| crystal | space group | case | theory | volume [Å³/atom] | experiment |
|---|---|---|---|---|---|
| PtZrSi | Pnma | uniaxial [100] strain of +1.2% | MACE-MPA-0 (machine-learned potential) | 16.7 | unstrained PtZrSi (Pnma): volume 16.17 Å³/atom (295 K, diffraction) |